Calculated properties

Sr2Ir4GaSi3 in P-4m2
functional: r2SCAN
unscreened plasma energy of free electrons: 4.01 eV
least unscreened plasma energy over polarisations: 2.91 eV
lowest plasmon: 17.07 eV
plasmonic quality −ε1/ε2 at 633 nm: 0.15
sunlight absorbed by an opaque piece: 42 %
daylight through a 10 nm film: 29 %

Ni5Si in Cm
functional: r2SCAN
mean Bader charge (Ni): -0.10 e
mean Bader charge (Si): 0.51 e

CaZrO3 in P4mm
functional: r2SCAN
hole mass (in the ab plane): 2.6 m_e
hole mass (along c): 1.0 m_e

rhombohedral CO2 in #167
functional: r2SCAN+rVV10
calculated band gap: 7.28 eV

NaCuC2 in P4/mmm
functional: r2SCAN
elastic constant (C11): 46.0 GPa
elastic constant (C12): 14.7 GPa
elastic constant (C13): 3.2 GPa
elastic constant (C33): 453 GPa
elastic constant (C44): 3.4 GPa
elastic constant (C66): 16.6 GPa

monoclinic Ni2ScTe3 in #11
functional: r2SCAN+rVV10
nearest neighbours (Ni–Te): 2.50 Å
nearest neighbours (Ni–Sc): 2.74 Å

tetragonal ordered Ba0.8Sr0.2Ag in #123
functional: r2SCAN
interband ε2 (3 eV): 9.0
interband ε2 (5 eV): 4.1

monoclinic Cs2CO3 in #14
functional: r2SCAN
volume: 21.2 Å³ per atom
experiment: volume 21.21 Å³/atom (diffraction)

monoclinic Sr3Pd4Al2 in #12
functional: r2SCAN
elastic constant (C46): 4.7 GPa

orthorhombic LiTaO3 in #63
functional: r2SCAN + spin-orbit coupling
valence spin splitting: 0.00 meV
valence spin splitting coefficient α: 0.00 eV Å
conduction spin splitting: 0.00 meV
conduction spin splitting coefficient α: 0.00 eV Å

Ca3PtGa3Si2 in P-62m
functional: r2SCAN
shear modulus: 51.9 GPa
Young's modulus: 127 GPa
Poisson ratio: 0.22
density: 5.43 g/cm³
hydrostatic bulk modulus: 74.7 GPa
universal anisotropy index: 0.29

orthorhombic CuNiPtS4 in #74
functional: r2SCAN
states at the Fermi level per eV per atom of its element (Cu 3d): 0.16
states at the Fermi level per eV per atom of its element (Ni 3d): 0.39
states at the Fermi level per eV per atom of its element (Pt 5d): 0.054
states at the Fermi level per eV per atom of its element (S 3p): 0.25

tetragonal YMg4Pt2 in #136
functional: r2SCAN
elastic constant (C11): 99.9 GPa
elastic constant (C12): 54.8 GPa
elastic constant (C13): 60.4 GPa
elastic constant (C33): 95.8 GPa
elastic constant (C44): 35.8 GPa
elastic constant (C66): 23.5 GPa

monoclinic CaLaAgFeO6 in #7
functional: r2SCAN+U
calculated least direct gap: 0.72 eV

tetragonal YMg4Pt15 in #123
functional: r2SCAN
wavelength (dip in reflectance): 630 nm
reflectance (dip in reflectance): 58 %

triclinic C8H11BO4 in #2
functional: r2SCAN + spin-orbit coupling
r2SCAN gap with the coupling: 3.76 eV

NaZnHf2F11 in C2/m
functional: r2SCAN + spin-orbit coupling
valence spin splitting: 0.00 meV
valence spin splitting coefficient α: 0.00 eV Å
conduction spin splitting: 0.00 meV
conduction spin splitting coefficient α: 0.00 eV Å

NaAgSe in Pnma
functional: r2SCAN
field gradient Vzz (Na): -0.072 ×10²¹ V/m²
field gradient's asymmetry (Na): 0.34
quadrupole coupling size (Na): 0.181 MHz
highest NQR line (Na): 0.092 MHz
field gradient Vzz (Ag): -2.05 ×10²¹ V/m²
field gradient's asymmetry (Ag): 0.49

orthorhombic Sc6Co2Au in #71
functional: r2SCAN
formation energy: -0.33 eV per atom

tetragonal BaLa2FeS5 in #140
functional: r2SCAN
bulk over shear modulus: 1.74
longitudinal sound speed: 4.77 km/s
transverse sound speed: 2.72 km/s
mean sound speed: 3.02 km/s
Debye temperature: 312 K
minimum lattice thermal conductivity: 0.68 W/(m K)

tetragonal La2Pd3CuP4 in #115
functional: r2SCAN
field gradient Vzz (La): 1.50 ×10²¹ V/m²
field gradient's asymmetry (La): 0.17
quadrupole coupling size (La): 7.47 MHz
highest NQR line (La): 1.60 MHz
field gradient Vzz (Cu): 0.77 ×10²¹ V/m²
field gradient's asymmetry (Cu): 0.00

orthorhombic Ca2Rh2CuSi3 in #38
functional: r2SCAN
volume: 17.6 Å³ per atom

monoclinic CsScP2SeS6 in #5
functional: r2SCAN+rVV10
energy above hull: 0.0 meV/atom
cohesive energy: 4.01 eV/atom
density: 2.92 g/cm³

Ag7Au4Sb in C2/m
functional: r2SCAN
states at Fermi level with spin-orbit coupling: 0.26 per eV per atom

orthorhombic RaErAgTe3 in #63
functional: r2SCAN+rVV10
electron mass (along a): 0.29 m_e
electron mass (along b): 0.79 m_e
electron mass (along c): 0.93 m_e

tetragonal ordered PtSe0.25S0.75 in #115
functional: r2SCAN
field gradient Vzz (Se): 7.48 ×10²¹ V/m²
field gradient's asymmetry (Se): 0.00

tetragonal Sc2PdAl8 in #123
functional: r2SCAN
volume: 17.1 Å³ per atom

orthorhombic Sc5IrAu2 in #55
functional: r2SCAN
remark: metallic, and in good metals electrons carry most of the heat
bulk over shear modulus: 2.83
longitudinal sound speed: 4.04 km/s
transverse sound speed: 1.98 km/s
mean sound speed: 2.23 km/s
Debye temperature: 243 K
minimum lattice thermal conductivity: 0.60 W/(m K)

orthorhombic Ba3NbF10 in #63
functional: r2SCAN
bulk modulus: 68 GPa

orthorhombic TaNb4W3 in #53
functional: r2SCAN
resistivity times mean free path along worst axis: 6.19 ×10⁻¹⁶ Ω m²

cubic TiPtSi in #216
functional: r2SCAN
electrons per atom (filled shells, Ti 3d): 2.8
band centre from the valence band top (filled shells, Ti 3d): -1.91 eV
electrons per atom (filled shells, Pt 5d): 8.8
band centre from the valence band top (filled shells, Pt 5d): -4.36 eV
electrons per atom (filled shells, Si 3p): 3.2
band centre from the valence band top (filled shells, Si 3p): -3.00 eV

Ag2PbHgBr6 in R3
functional: r2SCAN+rVV10
mean Bader charge (Ag): 0.53 e
mean Bader charge (Pb): 1.20 e
mean Bader charge (Hg): 0.78 e
mean Bader charge (Br): -0.51 e